V2H [C2/m]; r2SCAN; average volume per atom: 10 A^3/atom
ordered Ge0.75Si0.25O2 [P21/c, monoclinic]; r2SCAN; average volume per atom: 9 A^3/atom
Hf2CSe [P63/mmc]; r2SCAN; average volume per atom: 16 A^3/atom
CaFe2O4-type calcium gallate; r2SCAN; average volume per atom: 10 A^3/atom; vs experimental value: CaGa2O4 (P21/c): volume = 13.29 Å³/atom (diffraction)